PBE+D3(BJ) gives Cd4Se3S (space group P-43m) (remark: doubtful: it includes the strain energy of another functional's geometry) a mixing energy relative to CdS and CdSe in the F-43m structure of 3.628 meV per atom.
In experiments on NiYSb (F-43m), the thermal conductivity is 2.3 W/(m K) (300 K, lattice part). PET-MAD-S 1.6 (machine-learned potential) predicts that NiYSb (space group F-43m) has a direction-averaged lattice contribution to the thermal conductivity at room temperature of 6.833 W/(m K) and a mean κ_lat of the monoisotopic crystal at room temperature of 6.981 W/(m K).
Experimentally, ZnS (β, F-43m) at ambient pressure has a band gap of 3.54 eV (300 K). DFT-LDA predicts that cubic ZnS (at p = 2.5 GPa) has a theoretical band-gap energy of 2.19 eV.
WC gives HfWC2 (space group P-6m2) a near-Fermi-level density of states (DOS, window half-width ≈ 0.2 eV) of 0.617 states/eV per atom and a mean magnitude of the group velocity on the Fermi surface of 3.292 10⁵ m/s.
DFT (PBEsol) predicts that NaYSe2 (space group R-3m) (-2.4% biaxial strain in the (0001) plane) has a B0 of 47 GPa.
Experimentally, Al0.5Ga0.5N (alloy, P63mc) has an electron mobility of 33.6 cm²/(V s) (film, doped, 1.4e+18 carriers per cm³, 295 K, Hall mobility, van der Pauw Hall effect). Experimentally, Al0.5Ga0.5N (alloy, wurtzite, P63mc) has a hole mobility of 2.7 cm²/(V s) (film, 2.2e+17 carriers per cm³, p-type, Mg-doped, on AlN/sapphire template). PBEsol on HSE06 bands + SOC gives CuAu-ordered AlGaN2 (space group P-4m2) ((001) plane strained biaxially by +0.8%) an electron mobility μ⊥ (perpendicular to the strained plane, T = 300 K) of 887.9 cm²/(V s), a direction-averaged hole drift mobility at room temperature of 49.17 cm²/(V s), a μh (strain-plane average, 300 K) of 50.90 cm²/(V s) and a 300 K hole mobility in the direction normal to the strained plane of 45.71 cm²/(V s).
DFT-LDA gives O3-NaCoO2 (space group R-3m) (+1% biaxial strain in the (0001) plane) a conduction-band effective mass of 1.06 mₑ.
DFT (PBE) predicts that MgCdS2 (space group R3m) has a theoretical direct gap Eg,dir of 1.857 eV.